Simulation summary

Measurements on PtO2 (P-3m1) find a band gap of 1.3 eV (film, optical).
Task: estimate the HSE06 result for α-platinum dioxide (space group P6₃mc).
Answer: theoretical energy gap 3.05 eV

Task: estimate the r2SCAN result for the Ti-Ta-Nb compound Ti₂Ta₃Nb₂ (space group C2/m).
Answer: average QTAIM atomic volume of Ti 11.8 Å^3, average QTAIM atomic volume of Ta 21.1 Å^3 and average QTAIM atomic volume of Nb 18.6 Å^3

Task: estimate the r2SCAN result for Pd2Ga2Al (space group P-3m1).
Answer: Pd–Ga nearest-neighbor distance 2.52 angstrom and Pd–Al nearest-neighbor distance 2.57 angstrom

Q: What does r²SCAN+U give for Mn₄(PO₄)₃ (space group Cc)?
A: The E_f is -2.39 eV atom⁻¹.